DFT results

* Co2Pt2Ni3 (R3m): MACE-MPA-0 (machine-learned potential) volume 13 A^3/atom
* NaTi<sub>2</sub>O<sub>4</sub> (Fd-3m): SevenNet-l3i5 (machine-learned potential) volume 12 A^3/atom; vs observed: NaTi2O4 (Pnma): volume = 10.51 Å³/atom (diffraction)
* HfFeH (Pmma): r²SCAN volume 11 A^3/atom
* Ti3Pd2PtGe2Si (Amm2), +3% uniaxial strain along [001]: GGA-PBEsol volume 15 A^3/atom
* TiNi<sub>5</sub>Cu<sub>2</sub> (I4/mmm), (001) biaxial strain, ε = +0.8%: MACE-MPA-0 (machine-learned potential) volume 12 A^3/atom
* MnZn<sub>6</sub>Ga<sub>6</sub> (C2/m): r²SCAN volume 16 A^3/atom
* Li<sub>3</sub>MoO<sub>3</sub>Br<sub>3</sub> (R3): GGA-PBEsol volume 17 A^3/atom
* MgHF (Ima2): PET-MAD-S 1.6 (machine-learned potential) volume 11 A^3/atom
* C12H8AgN5O3 (C2): r2SCAN+D3(BJ) volume 11 A^3/atom; vs observed: volume = 11.46 Å³/atom (293 K, diffraction)
* RuZn<sub>7</sub> (Fm-3m): GGA-PBEsol volume 14 A^3/atom
* MnGaSn (I4/mmm), spins alternating (100) planes: GGA-PBEsol volume 17 A^3/atom
* rock-salt ScSe (Fm-3m), -1.5% biaxial strain in the (111) plane: HSE volume 20 A^3/atom; vs observed: unstrained ScSe (Fm-3m): volume = 20.09 Å³/atom (diffraction)
* YRuIn5 (P4/mmm): r²SCAN volume 23 A^3/atom
* SnSe (P6<sub>3</sub>/mmc): MACE-MPA-0 (machine-learned potential) volume 28 A^3/atom; vs observed: SnSe (Fm-3m): volume = 27.27 Å³/atom (diffraction)
* Lu<sub>2</sub>ScNbO<sub>7</sub> (Cmcm): GGA-PBEsol volume 12 A^3/atom
* PdCo<sub>4</sub>Ag (F-43m): EAM (force field) volume 13 A^3/atom
* ZrTe (P6<sub>3</sub>mc): r²SCAN volume 29 A^3/atom; vs observed: ZrTe (P-6m2): volume = 23.68 Å³/atom (diffraction)
* Ag<sub>9</sub>Cu (C2/m), P = 16 GPa: EAM (force field) volume 15 A^3/atom
* ScZnGaO<sub>4</sub> (R3m), (0001) biaxial strain, ε = -1.2%: r²SCAN volume 11 A^3/atom
* GaAl2P3 (Cc): r²SCAN volume 20 A^3/atom
* CaPbSeS (P4mm): HSE volume 27 A^3/atom
* LuPdAl (Pnma), under uniaxial strain of +3% in the [001] direction: PET-OMAD-S (machine-learned potential) volume 19 A^3/atom
* MnCr<sub>5</sub> (Cmmm): GGA-PBEsol volume 11 A^3/atom
* Zn<sub>2</sub>SnSiO<sub>6</sub> (R3): HISS volume 10 A^3/atom